Simulation summary

| crystal | space group | theory | mean atomic volume [Å^3/atom] | measured |
|---|---|---|---|---|
| Ca2CuO2F2 | I4/mmm | DFT (r2SCAN) | 13 | - |
| zinc-blende CaO | - | SCAN | 18 | CaO (Fm-3m): volume = 13.97 Å³/atom (293 K, diffraction) |